Calculated properties

thiospinel CuIr2S4 was studied in r2SCAN meta-GGA, where its mean atomic volume equals 17.1 Å³/atom. Measurements on it find a volume of 17.05 Å³/atom (295 K, diffraction). B2 Li2 S5 [Cmcm] was studied in r2SCAN meta-GGA, where its mean atomic volume equals 19.8 Å³/atom. As measured, it has a volume of 19.45 Å³/atom (diffraction). As1 Cu1 O4 Tl1 [C2/c] was studied in r2SCAN meta-GGA, where its mean atomic volume equals 16.1 Å³/atom. Within r2SCAN meta-GGA, CsTlF3 [Fm-3m] is found to have a mean atomic volume of 21.9 Å³/atom. MoO2(HPO4)·H2O [P21/m] was studied in r2SCAN+rVV10, where its mean atomic volume equals 11.5 Å³/atom. In the lab, it shows a volume of 11.65 Å³/atom (diffraction). RbVF4 [Cmmm] was studied in r2SCAN+U, where its mean atomic volume equals 16.3 Å³/atom. Ba1 H8 Mg2 Os1 [P4_2/mmc] was studied in r2SCAN meta-GGA, where its mean atomic volume equals 11.1 Å³/atom. Experimentally, Ba1 H8 Mg2 Os1 (P42/mmc) has a volume of 11.25 Å³/atom (diffraction). Within r2SCAN meta-GGA, Cu1 Nd1 O8 W2 [P-1] is found to have a mean atomic volume of 13.6 Å³/atom.